Computed values

1. ordered Cd$_{0.25}$Mg$_{0.75}$Se$_{0.25}$S$_{0.75}$ [Pmm2, No. 25]: GLLB-SC (remark: doubtful) orientationally averaged effective hole mass (harmonic average) 0.847 m_e
2. Sn$_{2}$Si$_{5}$Ge$_{7}$ [Imm2, No. 44], neutral germanium on the tin site, 28-atom cell, μ$_{i}$ = μ$_{i}$(pure element): DFT-PBE (remark: doubtful: it includes the strain energy of another functional's geometry) ΔE$_{f}$ -0.42 eV
3. Ti$_{2}$TaWN$_{2}$ [P4mm, No. 99], (110)-oriented surface, 6.5 Å slab: DFT-PBE (remark: doubtful: it includes the strain energy of another functional's geometry) γ$_{surf}$ 1.61 J m-2
4. ordered Sn$_{0.5}$Ge$_{0.5}$O$_{2}$ [P2/c, No. 13], neutral oxygen-site vacancy (next to 2 Ge and 1 Sn), 24 atoms/cell: HSE06@PBE computed largest spacing between adjacent energy levels near the Fermi level 2.456 eV, computed HOMO-LUMO gap 2.456 eV
5. Cs$_{2}$PtC$_{2}$ [P-3m1, No. 164], gold substitutional on platinum, 1 in every 6 substituted: DFT-PBE (remark: doubtful: it includes the strain energy of another functional's geometry) substitution energy 1.03 eV
6. BiSbSeTe$_{2}$ [R3m, No. 160], 2D form, 1-layer: DFT (LDA) (remark: doubtful: it includes the strain energy of another functional's geometry) formation energy from the elements -0.17 eV/atom
7. zinc-blende GaN, (110)-oriented surface, 8.0 Å slab: PBE+D3(BJ) electron affinity (EA) 4.30 eV; vs lab value: GaN (P63mc): electron affinity = 4.1 eV (n-type)
8. NbWS2Se2 [P3m1], N substituting for S (next to 3 Nb), 1 in 8: PBE+D3(BJ) cell parameter a 3.271 Å, c-axis length 12.39 Å, mean distance between the dopant and its 3 nearest neighbours 2.005 Å, change in average atomic volume -0.602 %
9. NaNO$_{3}$ [C2/c, No. 15], germanium substitutional on nitrogen, 1 in every 6 substituted: DFT-PBEsol (remark: doubtful: the moment doesn't fit the electron count, so bands are partly filled on this k-mesh) net μ$_{spin}$ per cell 0.894 Bohr magnetons, largest atomic spin magnetic moment 0.177 Bohr magnetons
10. ordered InSe$_{0.5}$S$_{0.5}$, antimony substitutional on selenium in a sheet, Sb doping level: 25%: revTPSS (remark: doubtful) electron work function 5.34 eV
11. KFeF$_{3}$ [I4/mcm, No. 140], neutral oxygen interstitial, 30 atoms/cell: DFT-PBEsol average DOS within approximately ±0.4 eV of the Fermi level 0.498 states/eV per atom, spin polarization ratio near the Fermi energy -99.00 %, net μ$_{spin}$ per cell 26 Bohr magnetons, largest atomic spin magnetic moment 3.514 Bohr magnetons
12. NaCl-type CdSe: DFT-PBE volume per atom 23.7 Å³/atom; vs lab value: CdSe (P63mc): volume = 28.05 Å³/atom (diffraction)
13. CoPdAs [Pnma], (010) surface, 7.4 Å film: DFT-PBEsol electron work function 4.74 eV
14. Hf$_{2}$Zr$_{4}$CN$_{5}$ [C2/m, No. 12]: DFT-r2SCAN mean separation ⟨d⟩ between hafnium and its 6 closest neighbors 2.280 Å, mean separation ⟨d⟩ between zirconium and its 6 closest neighbors 2.298 Å
15. Heusler LiPd$_{2}$Ga, (110)-oriented surface, 6.3 Å slab: DFT-PBEsol (remark: doubtful) average DOS within approximately ±0.2 eV of the Fermi level 0.261 states/eV per atom
16. ordered SnTe$_{0.75}$Se$_{0.25}$ [Pm-3m, No. 221]: DFT-PBE formation energy from the elements -0.30 eV/atom
17. EuS [Fm-3m, No. 225]: DFT-PBEsol volume per atom 23.3 Å³/atom; vs lab value: volume = 26.58 Å³/atom (diffraction)
18. zinc-blende GaP: DFT-HSE06 computed largest spacing between adjacent energy levels near the Fermi level 2.288 eV, computed HOMO-LUMO gap 2.288 eV; vs lab value: band gap = 2.24 eV (sphalerite, 298 K)
19. ordered In$_{0.5}$Ga$_{0.5}$N [Pmn2$_{1}$, No. 31], (100)-oriented surface, 8.4 Å slab: RPBE ionization potential 5.15 eV
20. TiAlGa$_{2}$O$_{6}$ [R3, No. 146]: DFT-r2SCAN (remark: doubtful) average DOS within approximately ±0.4 eV of the Fermi level 0.271 states/eV per atom, spin polarization ratio near the Fermi energy 99.43 %
21. HfSiC2 [P63mc]: DFT-PBE computed E$_{g}$ (direct) 1.105 eV
22. ordered PtTe$_{1.75}$S$_{0.25}$ [P3, No. 143]: optB88-vdW average DOS within approximately ±0.4 eV of the Fermi level 0.376 states/eV per atom
23. CoCu [P-6m2, No. 187], (11-20)-oriented surface, 3.7 Å slab: DFT-PBEsol γ$_{surf}$ 2.31 J m-2
24. α-GeSe [Pnma, No. 62], 2D form, 3-layer: r2SCAN+rVV10 (remark: doubtful) cleavage energy 0.47 J m-2
25. HfSe$_{2}$ [P6$_{3}$/mmc, No. 194], 2D form, 1-layer: PBE+D3(BJ) electron affinity (EA) 5.47 eV
26. LiCrRu2 [Fm-3m], (110) surface, 4.1 Å film: DFT-PBE (remark: doubtful) electron work function 4.21 eV
27. KNbO$_{3}$ [P4mm, No. 99], rubidium substitutional on potassium, 1 in every 8 substituted: DFT-PBE (remark: doubtful: it includes the strain energy of another functional's geometry) substitution energy 0.44 eV
28. In$_{3}$Al$_{3}$AsPSb$_{4}$ [Cm, No. 8]: PET-OMat-S (machine-learned potential) volume per atom 30.3 Å³/atom
29. LuSc$_{2}$N$_{3}$ [P-3m1, No. 164], (10-10)-oriented surface, 11.2 Å slab: WC electron affinity (EA) 3.59 eV
30. ZrSi$_{2}$N$_{4}$ [Fd-3m, No. 227]: DFT-PBEsol average high-frequency dielectric constant 7.586, n$_{avg}$ (long-wavelength limit, mean over directions) 2.754, birefringence n$_{∥}$ − n$_{⊥}$ relative to the optic axis 0.000
31. chalcostibite CuSbS$_{2}$ [Pnma, No. 62], (100)-oriented surface, 15.0 Å slab: DFT-PBE ionization potential 5.07 eV; vs lab value: CuSbS2 (Pnma): ionisation energy = 4.98 eV (surface cleaned in vacuo, no thermal treatment, Sb- and S-rich surface, XPS)
32. SnMoS$_{2}$Se$_{2}$ [P3m1, No. 156], antimony substitutional on tin, 1 in every 4 substituted: DFT-PBEsol average DOS within approximately ±0.4 eV of the Fermi level 0.231 states/eV per atom